DFT results

ScGaO3 (space group P63cm, no. 185); HSE06 hybrid DFT; calculated minimum direct band gap: 5.07 eV; mass per unit volume: 4.98 g cm⁻³; energy relative to competing phases: 3 meV per atom
BiWSbO6 (space group C2, no. 5); HSE06 hybrid DFT; calculated minimum direct band gap: 2.51 eV
Ba2CaWO6 (space group I4/m); HSE06 hybrid DFT; calculated minimum direct band gap: 4.37 eV [experiment: optical gap 3.6 eV (at room temperature, from the onset of optical absorption)]
stannite Cu2CdSiTe4; HSE06 hybrid DFT; calculated minimum direct band gap: 1.22 eV
wurtzite-stannite CZGS (space group Pmn21, no. 31); HSE06 hybrid DFT; calculated minimum direct band gap: 1.83 eV; mass per unit volume: 4.31 g cm⁻³; energy relative to competing phases: -14 meV per atom [experiment: smallest direct gap 2.38 eV (300 K, electrolyte electroreflectance), density 4.35 g/cm³ (orthorhombic)]
MgAu2F8 (space group P21/c, no. 14); HSE06 hybrid DFT; calculated minimum direct band gap: 4.20 eV; calculated E_gap with SO coupling: 4.07 eV
SrGa4O7 (space group C2/c, no. 15); HSE06 hybrid DFT; calculated minimum direct band gap: 4.35 eV; calculated E_gap with SO coupling: 4.35 eV; mass per unit volume: 4.63 g cm⁻³; energy relative to competing phases: -17 meV per atom
IrPS (space group P213); HSE06 hybrid DFT; calculated minimum direct band gap: 3.19 eV; calculated E_gap with SO coupling: 2.62 eV
cristobalite-type BAsO4 (space group I-4); HSE06 hybrid DFT; calculated minimum direct band gap: 7.42 eV; mass per unit volume: 3.56 g cm⁻³; energy relative to competing phases: -73 meV per atom [experiment: density 3.642 g/cm³]
MgAl2GeN4 (space group I-42m); HSE06 hybrid DFT; calculated minimum direct band gap: 4.71 eV; calculated E_gap with SO coupling: 4.70 eV
selenium oxydifluoride (SeOF2) (space group Pca21, no. 29); HSE06 hybrid DFT; calculated minimum direct band gap: 5.50 eV
AgIrS2 (space group R-3m, no. 166); HSE06 hybrid DFT; calculated minimum direct band gap: 2.13 eV
Ag2HgSnTe4 (space group I-4, no. 82); HSE06 hybrid DFT; calculated minimum direct band gap: 0.50 eV; calculated E_gap with SO coupling: 0.24 eV
Sr2Mg(AsO4)2 (space group P21/c, no. 14); HSE06 hybrid DFT; calculated minimum direct band gap: 5.58 eV
Hg2CdTe2S (space group Cmc21, no. 36); HSE06 hybrid DFT; calculated minimum direct band gap: 0.66 eV
lithium indium oxide (LiInO2) (space group R-3m, no. 166); HSE06 hybrid DFT; calculated minimum direct band gap: 4.10 eV; calculated E_gap with SO coupling: 3.98 eV [experiment: LiInO2 (I41/amd): optical gap 4.0 eV (from a Tauc plot, at an unstated temperature, by diffuse reflectance, on a powder)]